With r2SCAN meta-GGA, we obtain for tetragonal BaO2 in I4/mmm (-1.5% uniaxial strain along [110]) a calculated band gap of 2.71 eV.
As measured, Mg2Ni (hexagonal, P6222) at ambient pressure has a = 5.212, c = 13.247 Å and a density of 3.43 g/cm³ (calculated from unit cell). With DFT (PBE), we obtain for hexagonal Mg2Ni in P6222 (at 20 GPa) a lattice constant a of 4.859 Å, a lattice constant c of 12.36 Å, a density of 4.230 g/cm³, a mean distance to the nearest neighbour of 2.481 Å, a shortest distance from Ni to its first shell of neighbours of 2.430 Å and a longest distance from Ni to its first shell of neighbours of 2.523 Å.
With DFT (PBE), we obtain for TiPtSi2 in Pmn2_1, no. 31 (-0.75% isotropic strain within the (001) plane) a longest distance from Ti to its first shell of neighbours of 2.759 Å and a strain normal to the (001) plane of 0.728 %.
With r2SCAN meta-GGA, we obtain for Pb2SnTiO6 in Pmm2, no. 25 a hole mass (harmonic mean over directions) of 0.605 m_e.
Calculations on Al3P2As in Imm2 with GFN1-xTB (tight binding) yield a volume of 21.4 Å³ per atom.
As measured, SnO2 (cassiterite, P42/mnm) has a density of 6.9 g/cm³ (average for mineral). Calculations on pyrite-type SnO2 in Pa-3 with DFT (PBEsol) yield a lattice constant a of 5.117 Å, a density of 7.470 g/cm³ and a mean distance to the nearest neighbour of 2.090 Å.
Calculations on MnFe2Ni3 in C2/m, no. 12 with DFT (PBEsol) yield a net moment of 1.50 μB per atom.
Measurements on SiO2 (amorphous) find an electron mass of 0.5 m_e (film, tunnelling effective mass, thermally grown thin oxide, Fowler-Nordheim tunnelling). With DFT (PBEsol), we obtain for silicon dioxide (SiO2) in Pccn, no. 56 (+3% biaxial strain in (100), no Poisson relaxation) a mean electron mass of 0.51 electron masses.
Calculations on Co3GeSnS2 in R-3m, no. 166 (nonmagnetic calculation) with r2SCAN meta-GGA (remark: doubtful: it includes the strain energy of another functional's geometry) yield an energy relative to the ferromagnetic start of 39.92 meV per Co atom.
Calculations on TaSi2C3 in Cm with rSCAN (remark: doubtful: it includes the strain energy of another functional's geometry) yield an energy of formation of 0.55 eV per atom.
Calculations on W2ZrS6 in P3m1, no. 156 with PBE+D3(BJ) yield a lattice constant a of 3.271 Å, a lattice constant c of 17.93 Å, a density of 6.513 g/cm³, a mean distance to the nearest neighbour of 2.457 Å, a shortest distance from W to its first shell of neighbours of 2.430 Å and a longest distance from W to its first shell of neighbours of 2.433 Å.
With r2SCAN+D3(BJ), we obtain for lanthanum yttriate (LaYO3) in P-3m1, no. 164 (-0.8% isotropic strain within the (0001) plane) a mean electron mass of 1.06 electron masses.
Calculations on MnZnTe2 in R3m, no. 160 with DFT (PBEsol) (remark: not the ground state; doubtful: it includes the strain energy of another functional's geometry) yield an energy of formation of -0.11 eV per atom.
With rVV10, we obtain for As5SbSe2Te7 in P3m1, no. 156 an energy of formation of -0.03 eV per atom.
When unstrained CaSb2O6 (P-31m) is measured, the band gap is 5.0 eV (powder, optical). Calculations on calcium metaantimonate (CaSb2O6) in P-31m, no. 162 (lattice parameters set to PbSb2O6 values) with HSE06@PBE yield a calculated band gap of 4.11 eV.
With optB88-vdW, we obtain for HfMoN2 in P-6m2 a volume of 10.9 Å³ per atom.
With PBE+U, we obtain for Cs2Ru2Fe2O7 in P-1, no. 2 a largest spin moment on one atom of 4.040 μB.
Calculations on a 2D form of niobium(IV) selenide (NbSe2) with r2SCAN meta-GGA yield a work function of 5.69 eV.
With DFT (PBEsol), we obtain for La2YAlO6 in P4/mmm, no. 123 (lattice parameters set to La2ScAlO6 values) a mean distance to the nearest neighbour of 2.040 Å and a mean distance from the Y site to its 6 nearest neighbours of 2.014 Å.
Calculations on IrPtCu9Al in Imm2, no. 44 with DFT-LDA yield a longest distance from Pt to its first shell of neighbours of 2.588 Å.
Calculations on Ti4CN3 in Cmmm, no. 65 (-0.5% isotropic strain within the (100) plane) with GFN1-xTB (tight binding) yield a volume of 9.3 Å³ per atom.
With PET-OMat-S (machine-learned potential), we obtain for W2Mo in Fmmm, no. 69 (+3% strain applied along the [100] axis) an energy relative to the unstrained cell of 16.13 meV/atom and a uniaxial stress, positive in tension of 10.54 GPa.
Calculations on HfNbO4 in Pc, no. 7 with DFT (PBE) yield a density of 8.410 g/cm³, a mean distance to the nearest neighbour of 2.068 Å, a lattice constant a of 5.021 Å, a lattice constant b of 5.215 Å, a lattice constant c of 5.059 Å and a β of the conventional cell of 90.48 °.
With EAM (force field), we obtain for Cu3Co5 in Pmm2, no. 25 a shear modulus (Hill average) of 62.68 GPa, a Young's modulus (Hill average) of 165.3 GPa, a Poisson's ratio (Hill average) of 0.318, a longitudinal speed of sound in a polycrystal of 5.158 km/s, a transverse speed of sound in a polycrystal of 2.663 km/s and an elastic Debye temperature of 394.4 K.